DFT results

rhombohedral Cd2Zn2S3Te [R3m] was studied in LAK, where its calculated band gap equals 0.32 eV.
monoclinic Cd2Zn2Se3Te [C2] was studied in MN15-L, where its hole mass (harmonic mean over directions) equals 0.277 m_e.
tetragonal ordered Ta0.75Nb0.25Ru [I4/mmm] (+1.6% uniaxial deformation along [110]) was studied in DFT-r2SCAN, where its density of states within about 0.2 eV of the Fermi level equals 0.802 states/eV per atom, its energy relative to the unstrained cell equals 4.384 meV/atom and its uniaxial stress, positive in tension equals 5.345 GPa.
tetragonal Sr2AgCuS2F2 [P-4m2] was studied in TASK, where its onset of strong absorption (10 per μm) equals 4.233 eV, its reflectance at 589 nm equals 13.77 %, its refractive index at 589 nm equals 2.180, its extinction coefficient at 589 nm equals 0.000, its refractive index at 193 nm equals 2.250 and its extinction coefficient at 193 nm equals 1.371.
rhombohedral Ba-Ir-Cu compound BaIrCu2 [R-3m] was studied in PET-OMat-S (machine-learned potential), where its bulk modulus equals 67 GPa.
Within PET-OMAD-S (machine-learned potential), BaIrRh2In4 [R-3m] is found to have a formation energy of -0.30 eV/atom.
Within DFT-r2SCAN, tetragonal Hf-Fe-Zn compound Hf4FeZn [P4/mmm] is found to have a density of states within about 0.2 eV of the Fermi level of 0.534 states/eV per atom.
Zn3SiGe2C3S3 [P31m] (P31m order with 33% unlike pairs) was studied in PET-OMat-S (machine-learned potential), where its formation energy equals -0.03 eV/atom.
monoclinic HfZrSeO5 [Pm] (-0.5% uniaxial deformation along [010]) was studied in MVS, where its calculated smallest direct gap equals 1.460 eV.
tetragonal EuCuSF [P4/nmm] (-1% uniaxial deformation along [001]) was studied in DFT-HSE06, where its net magnetic moment equals 1.75 μB/atom.
Within CHGNet 0.3.0+D3(BJ) (machine-learned potential), Sb2Te3 [P-3m1] (+2% uniaxial strain along [1-100]) is found to have a volume of 31.5 Å³/atom. Measurements on unstrained Sb2Te3 (R-3m) find a volume of 31.24 Å³/atom (diffraction).
monoclinic strontium hafnium ruthenium oxide (Sr2HfRuO6) [C2/m] (external pressure of 10 GPa) was studied in vdW-DF-cx, where its net magnetic moment equals 0.20 μB/atom.
Within DFT-r2SCAN, SrAg3Al2 [P6/mmm] is found to have a formation energy of -0.23 eV/atom.
Within DFT-r2SCAN, alpha-cristobalite GeO2 [P41212] is found to have a mean electron effective mass of 0.45 m_e.
Within DFT-r2SCAN, Cd3Zn4SSe6 [Cm] (-0.75% uniaxial strain along [010]) is found to have a hole mass (harmonic mean over directions) of 0.295 m_e, an energy relative to the unstrained cell of 0.342 meV/atom and a uniaxial stress, positive in tension of -0.490 GPa.
rock-salt SrS was studied in SCAN, where its volume equals 27.5 Å³/atom. Measurements on it find a volume of 27.26 Å³/atom (diffraction).
Within DFT-HSE06, orthorhombic nickel selenide (Ni2Se) [Cmcm] (-1% uniaxial deformation along [001]) is found to have a density of states within about 0.2 eV of the Fermi level of 0.529 states/eV per atom.
Within DFT-r2SCAN, orthorhombic Ti-Nb-Ru compound Ti2NbRu3 [Amm2] is found to have a density of states within about 0.2 eV of the Fermi level of 0.835 states/eV per atom.
Within r2SCANh, In6Al3GaP10 [Pm] (-3% biaxial strain in the (100) plane) is found to have a calculated smallest direct gap of 1.962 eV.
Within rVV10, Na2H11PO8 [Pmn21] (+1.5% uniaxial strain along [100]) is found to have a lowest optical phonon at the zone centre (negative if imaginary) of 56.03 cm⁻¹.
hexagonal molybdenum indium carbide (Mo2In2C) [P63/mmc] was studied in DFT-PBEsol, where its density of states within about 0.2 eV of the Fermi level equals 0.504 states/eV per atom.
Within PBEsol+SOC, orthorhombic Mn-Co-Ni compound MnCoNi4 [Pmmm] is found to have a net magnetic moment of 0.96 μB/atom.
LaCoPbN [P4/nmm] was studied in DFT-PBEsol, where its density of states within about 0.2 eV of the Fermi level equals 0.850 states/eV per atom, its spin polarisation near the Fermi level equals -59.32 % and its largest spin moment on one atom equals 0.522 μB.
Within r2SCAN+rVV10, tetragonal scandium oxide (Sc2O) [I41/amd] is found to have a density of states within about 0.2 eV of the Fermi level of 0.579 states/eV per atom.